Simulation summary

Al3Sr (No. 194) by DFT-r2SCAN -> bulk modulus 57 GPa
cubic antiperovskite GaNi3N by DFT-r2SCAN -> bulk modulus 215 GPa
Rb2Ge2O3 (No. 199) by DFT-r2SCAN -> bulk modulus 33 GPa
Ga3ZnAg4O8 (No. 166) by DFT-r2SCAN -> bulk modulus 155 GPa
Ac2MgSiN4 (P21/m) by r²SCAN+rVV10 -> bulk modulus 138 GPa
Al2O3 (No. 60) by DFT-r2SCAN -> bulk modulus 256 GPa; vs observed: Al2O3 (corundum, R-3c): bulk modulus = 253 GPa (isothermal, ruby, powder XRD)
ordered IrSb1.5As1.5 (No. 148) by r²SCAN+rVV10 -> bulk modulus 128 GPa
GaMgS2Cl (No. 164) by r²SCAN+rVV10 -> bulk modulus 35 GPa
Ru2Ni3Mn3Zr2Sc2 (No. 187) by DFT-r2SCAN -> bulk modulus 133 GPa
TcNi8Mg27O36 (No. 123) by r²SCAN+U -> bulk modulus 176 GPa
Ba5PS3 (P2/m) by r²SCAN+rVV10 -> bulk modulus 23 GPa
Al4RhRu3Sc2 (No. 123) by DFT-r2SCAN -> bulk modulus 167 GPa
Ca8Cu8BiP7 (P-6m2) by DFT-r2SCAN -> bulk modulus 75 GPa
geikielite (MgTiO3) (R-3) by DFT-r2SCAN -> bulk modulus 179 GPa; vs observed: bulk modulus = 161 GPa (single crystal, high-pressure single-crystal X-ray diffraction)
Pt6Rh29Ta5 (No. 187) by DFT-PBEsol -> bulk modulus 291 GPa
PdPt3Sc4O14 (C2/m) by DFT-r2SCAN -> bulk modulus 213 GPa
Sc2ZnGeS6 (No. 14) by DFT-r2SCAN -> bulk modulus 36 GPa
SbP2 (No. 10) by r²SCAN+rVV10 -> bulk modulus 26 GPa
Cu4Dy4K2S9 (No. 12) by DFT-r2SCAN -> bulk modulus 61 GPa
Al2Sc2S2F7 (No. 139) by DFT-r2SCAN -> bulk modulus 106 GPa
TiAl3Rb3O8 (No. 62) by r²SCAN+rVV10 -> bulk modulus 55 GPa
Zn2As2O7 (No. 15) by DFT-r2SCAN -> bulk modulus 71 GPa
OsLa2Se (No. 166) by DFT-r2SCAN -> bulk modulus 77 GPa
Cu3BaO4 (No. 65) by r²SCAN+U+rVV10 -> bulk modulus 92 GPa